Computed values

When tetragonal LiYSe2 (I41/amd) is calculated with MACE-MPA-0+D3(BJ) (machine-learned potential), the cell volume per atom is 22 A^3/atom.
When AuGeAs2 (C2/m) (at 10 GPa) is calculated with HISS+SOC, the cell volume per atom is 18 A^3/atom.
When orthorhombic Cd2HgS2Se (Imm2) is calculated with PBEsol+U, the cell volume per atom is 26 A^3/atom.
When unstrained MgCu2SiSe4 (Pmn21) is measured, the volume is 21.98 Å³/atom (293 K, diffraction). When wurtz-stannite MgCu2SiSe4 (+1.2% uniaxial deformation along [010]) is calculated with r2SCAN, the cell volume per atom is 22 A^3/atom.
As measured, unstrained NiSi2 (Fm-3m) has a volume of 13.17 Å³/atom (diffraction). We ran TPSS on fluorite-type NiSi2 (+2.25% (110) biaxial strain) and found that its cell volume per atom is 13 A^3/atom.
When monoclinic Hg5ZnS5Te (Cm) is calculated with r2SCAN, the cell volume per atom is 27 A^3/atom.
When trigonal SnGe (P3m1) is calculated with vdW-DF3-opt1, the cell volume per atom is 29 A^3/atom.
When tetragonal Sc2HfInC (P4/mmm) is calculated with HISS+SOC, the cell volume per atom is 18 A^3/atom.
When tetragonal Ba4MnZn3Ge4 (I-42m) is calculated with r2SCAN, the cell volume per atom is 27 A^3/atom.
We ran r2SCAN on tetragonal Ba3MgN2O (P4/mmm) and found that its cell volume per atom is 23 A^3/atom.
We ran LDA on orthorhombic GaAlAsSb (Pmm2) (-1.6% (001) biaxial strain) and found that its cell volume per atom is 25 A^3/atom.
When cubic LiZrPdIn (F-43m) is calculated with WC, the cell volume per atom is 17 A^3/atom.
When orthorhombic IrAsTe (Pmn21) (-2% (100) biaxial strain) is calculated with HSE06, the cell volume per atom is 20 A^3/atom.
When monoclinic Ga4NP2As (Cm) (+2.4% (001) biaxial strain) is calculated with PBEsol, the cell volume per atom is 19 A^3/atom.
We ran r2SCANh on monoclinic CaAgO2 (C2/m) and found that its cell volume per atom is 13 A^3/atom.
When tetragonal GaAl4P2As3 (I-4m2) is calculated with r2SCAN, the cell volume per atom is 22 A^3/atom.
In the lab, unstrained CdS (P63mc) shows a volume of 25.12 Å³/atom (diffraction). When wurtzite CdS (+1.5% (11-20) biaxial strain) is calculated with PBEsol, the cell volume per atom is 25 A^3/atom.
We ran LDA on hexagonal LiSrP (P-6m2) (+2.4% (11-20) biaxial strain) and found that its cell volume per atom is 22 A^3/atom.
When MgZr3Ti2 (P4/mmm) is calculated with EAM (force field), the cell volume per atom is 21 A^3/atom.
Measurements on AsPO4 (Pnma) find a volume of 12.71 Å³/atom (diffraction). We ran MACE-MPA-0 (machine-learned potential) on orthorhombic AsPO4 (Cmcm) (remark: doubtful: it relaxed to a cell whose proportions differ from the given one's by over 8%) and found that its cell volume per atom is 16 A^3/atom.
We ran r2SCAN on TiAs (P-6m2) and found that its cell volume per atom is 18 A^3/atom.
We ran rVV10 on VPt2Se4Te2 (C2/m) and found that its cell volume per atom is 24 A^3/atom.
When Cd2SnO4 (Pbam) is measured, the volume is 12.51 Å³/atom (diffraction). We ran PBEsol on Sr2PbO4-type Cd2SnO4 and found that its cell volume per atom is 13 A^3/atom.
Measurements on unstrained PbO2 (P42/mnm) find a volume of 13.88 Å³/atom (diffraction). When tetragonal PbO2 (I41/amd) (-1.5% (100) biaxial strain) is calculated with r2SCAN, the cell volume per atom is 16 A^3/atom.
When tetragonal Mn4BC (I422) is calculated with r2SCAN, the cell volume per atom is 8 A^3/atom.
As measured, Cu3PSe4 (Pmn21) has a volume of 20.45 Å³/atom (diffraction). When cubic Cu3PSe4 (P-43m) is calculated with PET-MAD-S 1.6 (machine-learned potential), the cell volume per atom is 20 A^3/atom.
When tetragonal Sr2Ca2Bi2S (I4/mmm) is calculated with LDA, the cell volume per atom is 32 A^3/atom.
We ran PBE0 on monoclinic In2GaAlP3Sb (Cm) and found that its cell volume per atom is 25 A^3/atom.
We ran optPBE-vdW on cubic Sr6SnSiO2 (Fm-3m) and found that its cell volume per atom is 27 A^3/atom.
Experiment gives NaF (Fm-3m) a volume of 12.49 Å³/atom (341 K, diffraction). When hexagonal NaF (P63/mmc) is calculated with PET-OMat-S+D3(BJ) (machine-learned potential), the cell volume per atom is 15 A^3/atom.
When orthorhombic Sr2BeAs2 (Cmc21) is calculated with r2SCAN+SOC, the cell volume per atom is 27 A^3/atom.
We ran r2SCAN on orthorhombic Sn3NiN (Cmcm) and found that its cell volume per atom is 17 A^3/atom.